At the vdW-DF-cx level, paralaurionite (Pb(OH)Cl) shows a net moment of 0.00 μB/atom.
According to PBEsol, from the optical spectrum, PbNb2CCl2 (No. 164) (wavelength: 633, thickness: 10) has a plasma energy of the free electrons of 5.66 eV.
According to r²SCAN, Th3Tc3Ga8 (No. 71) has a Fermi velocity of 2.74 10⁵ m/s.
According to r²SCAN, YHg3 (P63/mmc) has a plasma energy in r2SCAN of 5.18 eV, a resistivity at 300 K of a square wire 8 nm wide in r2SCAN of 41.6 μΩ cm, a phonon-limited resistivity at 77 K by Ziman's formula in r2SCAN of 6.07 μΩ cm, a rise of the phonon-limited resistivity with temperature at 300 K in r2SCAN of 0.34 % per K, a Drude lifetime of the electrons at 300 K in r2SCAN of 6.8 fs and a ratio of the highest to the lowest resistivity by direction in r2SCAN of 1.03.
At the r²SCAN level, Ti2Nb4HgIn (No. 47) shows a volume of 18.3 Å³/atom.
According to PBE, NaLaSnI3Br3 (No. 143) has a volume of 40.3 Å³/atom.
At the r2SCAN+rVV10 level, TlI (Cmcm) shows a lowest optical vibration at Γ of 24 cm⁻¹ and a highest vibration at Γ, with the longitudinal shift of 95 cm⁻¹.
In experiments on TlAgS (Pnma), the formation enthalpy is -72.91 kJ/mol (298 K, EMF). According to r²SCAN, TlAgS (Pnma) has an energy of formation of -0.29 eV/atom.